First-principles data

Lu8Y7AlO16(O2)8 (space group Cm); r2SCAN; volume: 12.2 Å³ per atom
Gd1 In1 Zn1 (space group P6$_{3}$/mmc, No. 194); r2SCAN; volume: 22.9 Å³ per atom
Hf1 O6 V2 (space group C2/m, No. 12); HSE06; volume: 13.6 Å³ per atom
InGaO2 (space group R-3m); r2SCAN+rVV10; volume: 12.5 Å³ per atom
O32 V1 Y15 (space group Cm, No. 8); r2SCAN; volume: 12.7 Å³ per atom
Cd1 Pt2 (space group I4$_{1}$/amd, No. 141); r2SCAN; volume: 16.4 Å³ per atom
fcc lithium; r2SCAN; volume: 21.0 Å³ per atom [measured: volume = 21.35 Å³/atom (diffraction)]
Bi5 Ir2 O12 (space group C2/m, No. 12); r2SCAN+rVV10; volume: 14.3 Å³ per atom
Bi2 In4 S9 (space group P2$_{1}$/m, No. 11); r2SCAN+rVV10; volume: 23.5 Å³ per atom [measured: volume = 23.40 Å³/atom (diffraction)]
H1 Te3 Th2 (space group Ibam, No. 72); r2SCAN; volume: 28.7 Å³ per atom
Hg2 In1 Sb5 (space group Cm, No. 8); r2SCAN; volume: 30.2 Å³ per atom
O10 Sr4 Ta3 (space group I4/mmm, No. 139); r2SCAN; volume: 13.7 Å³ per atom